First-principles data

cubic Li2O8Ti3Zn (P2_13, no. 198), +1.6% (001) biaxial strain by r²SCAN50 → calculated energy band gap 8.4 eV
triclinic CaCs2O4Sn (P-1, no. 2), atomic ordering with P-1 symmetry by HSE12s (remark: doubtful: it includes the strain energy of another functional's geometry) → relative energy vs. P2/m ordering -18.48 meV per atom
Ge2S3Te, free-standing 2D crystal by r2SCAN → work function 5.4 eV
orthorhombic CaInSn4 (Immm, no. 71), in the unit cell of SrInSn4 by WC → DOS near E_F (about ±0.2 eV) 0.455 states/eV per atom
hexagonal BiRh6Sn3Sr (P-6m2, no. 187) by r2SCAN → atomic volume 19 Å3/atom
trigonal Bi2O6U (P-3m1, no. 164), under biaxial strain of +1.5% in the (0001) plane, other dimensions fixed by PBEsol → static relative permittivity 50
orthorhombic AlCu5NiRu (Pmm2, no. 25), at p = 2 GPa by r2SCAN → lattice parameter a 4.151 Å, cell parameter along the b axis 5.141 Å, c 4.430 Å, mass density 8.862 g/cm³, mean nearest-neighbor separation 2.496 Å, d_min(Al–first shell) 2.530 Å
cubic AsO2 (Im-3m, no. 229) by rev-vdW-DF2 → atomic volume 12 Å3/atom [lab value: AsO2 (Pnma): volume = 13.63 Å³/atom (diffraction)]